Computed values

compound & space group & case & expt. & method & remark & result \\
\hline
InBP₂ & P4̄m2 & - & - & PET-OMAD-S (machine-learned potential) & without LO-TO splitting & highest optical phonon frequency at Γ 629 cm-1 \\
rock-salt ScS & Fm-3m & at 8 GPa & ScS (Fm-3m) at ambient pressure: volume 17.23 Å³/atom (diffraction) & MACE-MPA-0 (machine-learned potential) & - & mean atomic volume 16.5 Å3/atom \\
AlGa₂N₃ & I4̄m2 & biaxial ε∥ = +0.5%, (001) plane & - & PET-MAD-S 1.6 (machine-learned potential) & - & mean atomic volume 11.1 Å3/atom \\
nitratine (NaNO₃) & - & - & - & DFT (r2SCAN) & - & electron effective mass 2.60 m0 \\